Calculated properties

* LiAlO2(001) slab [P41212, No. 92], 7.8 Å film: WC ionisation energy 6.34 eV
* LiBO2(010) slab [P21/c, No. 14], 4.4 Å film: DFT (PBEsol) ionisation energy 7.46 eV
* cubic Ag2O(111) slab, 11.1 Å film: DFT-LDA ionisation energy 5.55 eV
* WMoSe4 [Pmmn, No. 59], 2D form, 2 layers: PBE+D3(BJ) ionisation energy 5.00 eV
* Y2ScAlO6(11-20) slab [P-6m2, No. 187], 3.5 Å film: LAK ionisation energy 6.21 eV
* InGaPSb(11-20) slab [P3m1, No. 156], 8.5 Å film: PBE+D3(BJ) ionisation energy 4.71 eV
* TiO2(B) [C2/m, No. 12], (001)-oriented surface, 18.8 Å film: DFT (PBEsol) ionisation energy 7.01 eV [experiment: TiO2 (P42/mnm): ionisation energy = 7.57 eV (single crystal, (001) face, UPS work function plus XPS valence-band edge)]
* CsICl2(11-20) slab [R-3m, No. 166], 6.0 Å film: HSE06@PBE ionisation energy 6.75 eV
* ScInAlN3(11-20) slab [P3m1, No. 156], 9.4 Å film: PW91 ionisation energy 4.38 eV
* GeBi2Te4 [R3m, No. 160], 2D form, 1 layer: DFT-LDA (remark: doubtful) ionisation energy 5.53 eV
* WMoO6 [Pm, No. 6], 2D form, 2 layers: DFT-LDA (remark: doubtful) ionisation energy 9.00 eV
* GaBSb2(11-20) slab [R3m, No. 160], 4.1 Å film: DFT (PBE) ionisation energy 5.02 eV
* Li9Bi2Sb [Immm], (001) surface, 7.0 Å film: HSE06@PBE ionisation energy 4.39 eV
* Sb4Se3Te3(010) slab [C2/m, No. 12], 4.1 Å film: DFT (PBEsol) ionisation energy 5.06 eV
* WSSe [R3m, No. 160], 2D form, 3 layers: DFT (PBEsol) (remark: doubtful) ionisation energy 5.74 eV
* CdHfO3(11-20) slab [R3c, No. 161], 5.5 Å film: DFT (r2SCAN) ionisation energy 6.17 eV
* TaVO5(100) slab [Pmn21, No. 31], 7.5 Å film: HSEsol ionisation energy 8.02 eV
* CdZnS2(11-20) slab [R3m, No. 160], 5.9 Å film: DFT-LDA ionisation energy 6.18 eV
* BiSbSe3 [Cm, No. 8], 2D form, 1 layer: r2SCAN+rVV10 (remark: doubtful) ionisation energy 6.08 eV
* SnSe2(001) slab [Fd-3m, No. 227], 11.1 Å film: PBEsol+D3(BJ) ionisation energy 5.50 eV
* anatase HfO2(001) slab [I41/amd, No. 141], 13.1 Å film: DFT (PBE) ionisation energy 5.88 eV
* h-BN-type MgO(11-20) slab, 5.3 Å film: HSE06@PBE ionisation energy 6.64 eV [experiment: MgO (Fm-3m): ionisation energy = 6.7 eV (MIES)]
* Cs2HfS3(010) slab [P21/m, No. 11], 5.8 Å film: DFT (PBEsol) ionisation energy 4.22 eV
* rutile GeO2 [P42/mnm], (100) surface, 11.1 Å film: HSE06@PBE ionisation energy 9.77 eV
* H2NiO2 [P-3m1, No. 164], 2D form, 3 layers: LDA+U ionisation energy 3.39 eV
* diamond cubic Si [Fd-3m], (001) surface, 9.6 Å film, hydrogen-capped: DFT (PBE) ionisation energy 5.11 eV
* KLi2PS4 [I-42m], (100) surface, 13.0 Å film: DFT (PBE) ionisation energy 5.83 eV
* CdZnO2(11-20) slab [P3m1, No. 156], 10.1 Å film: DFT (r2SCAN) ionisation energy 5.76 eV
* BN [P-6m2, No. 187], 2D form, 3 layers: DFT-LDA ionisation energy 6.04 eV
* HfSiC2(11-20) slab [R3m, No. 160], 11.5 Å film: DFT (PBEsol) ionisation energy 3.64 eV
* ZnSb2O6 [P42/mnm], (001) surface, 18.7 Å film: PBE+D3 ionisation energy 7.13 eV
* I-Cu2WS4 [I-42m], sheet, 3 layers: hybrid DFT (HSE06) ionisation energy 6.45 eV